1. nickelphosphide (Ni<sub>3</sub>P): rev-vdW-DF2 volume per atom 11 Å³/atom; vs measured: volume 10.98 Å³/atom (diffraction)
2. AgGaTe<sub>2</sub> [I-42d, No. 122]: r2SCAN-L a 6.407 Å, c lattice constant 12.134 Å; vs measured: a = 6.288, c = 11.949 Å (chalcopyrite)
3. C15 ScIr<sub>2</sub> [Fd-3m, No. 227]: DFT-r2SCAN a 7.359 Å; vs measured: a = 7.346 Å (C15 Cu2Mg type)
4. K2Hg(CN)4 [Fd-3m]: HSE06+D3 compression modulus 18 GPa
5. hP12-WB2 [P63/mmc]: SCAN isotropic modulus of rigidity 229 GPa, isotropic Young's modulus 562 GPa, ν (polycrystalline) 0.226, elastic modulus C<sub>11</sub> 623 GPa, elastic modulus C<sub>12</sub> 155 GPa, elastic modulus C<sub>13</sub> 208 GPa
6. CdI2-type FeI<sub>2</sub>: BEEF-vdW volume per atom 35 Å³/atom
7. TiN: optB88-vdW total magnetic moment per atom 0.0 μ_B/atom
8. CoGa3 [P42/mnm]: MS2 total magnetic moment per atom 0.0 μ_B/atom